DFT-HSE06 predicts that MgCd₃Hf₄N₈ (C2) (cell parameters taken from MgZn₃Hf₄N₈) has a calculated E_g (direct) of 3.366 eV.
HSE06+D3(BJ) gives C₁₂H₄Br₄O₂ (P2₁/c) a V/N of 14.4 A^3/atom. In the lab, C12H4Br4O2 (P21/c) shows a volume of 14.55 Å³/atom (100 K, diffraction).
DD-r2SCANH predicts that C₁₆H₈F₆O₆S₂ (P1̄) (P = 0.5 GPa) has a calculated band-gap energy of 4.10 eV.
DFT-HSE06 gives Ti₃TaC₃ (Cmcm) a calculated band-gap energy of 0.00 eV.
PET-OMat-S (machine-learned potential) predicts that TiMnIrCu (P4₂/mmc) has a V/N of 13.5 A^3/atom.
DFT-r2SCAN gives NaCa2BiO5 (Immm) a V/N of 15.1 A^3/atom.
HISS predicts that Cr₇Ge (Pm3̄) (ε_biax = +2% in the (111) plane, all other strains zero) has a calculated band-gap energy of 0.00 eV.
GW (G0W0@PBEsol) predicts that NiAs-type NbS (ε_[11̄00] = -3%, uniaxial) has a density of states within about 0.2 eV of the Fermi energy of 0.658 states/eV per atom and a ⟨v_F⟩ of 5.649 10⁵ m/s.
B1WC predicts that CsCuBr₂I (I4/mmm) (cell parameters taken from CsAgBr₂I) has a calculated E_g (direct) of 0.892 eV.
rVV10 predicts that CuSeF (C2/m) has a V/N of 17.4 A^3/atom.
vdW-DF2 gives PbSn2Te3 (P-3m1) a V/N of 38.6 A^3/atom.
DFT-r2SCAN predicts that CrSn2 (P6222) (remark: doubtful) has a V/N of 22.5 A^3/atom. In experiments on CrSn2 (Fddd), the volume is 19.60 Å³/atom (diffraction).
DFT-HSE06 gives TiTa₄Mo (F4̄3m) a calculated band-gap energy of 0.00 eV.
mBEEF predicts that Nb₂Sn₃Se₁₀ (C2/m) (remark: doubtful: it includes the strain energy of another functional's geometry) has a formation enthalpy of -0.46 eV/atom.
MS2 predicts that KFeTa₂O₆ (Fm3̄m) (remark: not the ground state) has a magnetization M of 0.32 Bohr magnetons per atom.
DFT-HSE06 gives ZrNiSi₃ (Cmmm) (remark: without LO-TO splitting) a highest optical phonon frequency at Γ of 510 cm-1.
MACE-MPA-0 (machine-learned potential) gives SrMgSn₂O₆ (R3) a V/N of 13.2 A^3/atom.
DFT-r2SCAN predicts that NiSb₄Te₇ (P3̄m1) has a calculated band-gap energy of 0.00 eV.
MS1 predicts that PbZrO3 (R-3) (+1.5% uniaxial strain along [0001]) has a calculated band-gap energy of 3.08 eV.
DFT-r2SCAN predicts that Mn₄Al (I4/m) has a formation enthalpy of 0.22 eV/atom.
DFT-PBEsol gives NaPuCO₅ (P6₃/mmc) (biaxial ε_∥ = +2.4%, (112̄0) plane) a magnetization M of 0.38 Bohr magnetons per atom.
r2SCAN+D3(BJ) gives C₁₀H₁₀Br₂N₂ (P1̄) a lowest q = 0 optical phonon frequency ν_opt (minus sign if imaginary) of 18.37 cm-1.
DFT-PBEsol gives Pd₄Cu₃Ga (I4/mmm) a density of states within about 0.2 eV of the Fermi energy of 0.251 states/eV per atom.
PET-MAD-S 1.6 (machine-learned potential) gives Nb₂Au₃ (I4/mmm) a lowest q = 0 optical phonon frequency ν_opt (minus sign if imaginary) of 57.21 cm-1.
DFT-PBEsol gives YLu₂Au₃ (P4/mmm) (remark: doubtful) a 589 nm extinction coefficient of 2.522.
MACE-MPA-0 (machine-learned potential) gives TiAgB (P-3m1) an elastic stiffness constant C44 of 42.33 GPa, a Poisson's ratio (Voigt–Reuss–Hill average) of 0.281, a polycrystalline P-wave velocity of 5.422 km s⁻¹, a transverse acoustic velocity v_T in polycrystalline form of 2.993 km s⁻¹ and an elastic Debye temperature θ_D of 419.8 K.
DFT-r2SCAN predicts that Ni₉In₂GaN₃ (P3̄m1) has a formation enthalpy of -0.17 eV/atom.
MACE-MPA-0+D3(BJ) (machine-learned potential) gives LuTaO4 (I41/amd) an elastic stiffness constant C11 of 251.3 GPa, an elastic stiffness constant C12 of 105.4 GPa, an elastic stiffness constant C13 of 91.44 GPa, an elastic stiffness constant C33 of 264.5 GPa and an elastic stiffness constant C44 of -50.33 GPa.
DFT-r2SCAN predicts that DyAgCu₄ (F4̄3m) has a density of states within about 0.2 eV of the Fermi energy of 1.371 states/eV per atom, a spin polarization near the Fermi level of -59.46 % and a largest on-site spin moment of 4.654 μ_B.
SOGGA11 predicts that In₂CrTeO₈ (Cmmm) has a magnetization M of 0.17 Bohr magnetons per atom.
DFT-r2SCAN predicts that BaZnO₂ (P4/nmm) has a lattice parameter a of 3.955 Å, a lattice constant c of 7.743 Å, a crystallographic density D_x of 6.435 g cm⁻³ and an average nearest-neighbor distance of 2.171 Å.
mBEEF predicts that MnCo₂Al (Pm3̄m) (remark: doubtful: it includes the strain energy of another functional's geometry) has a ΔE vs. Fm3̄m order of 47.33 meV/atom.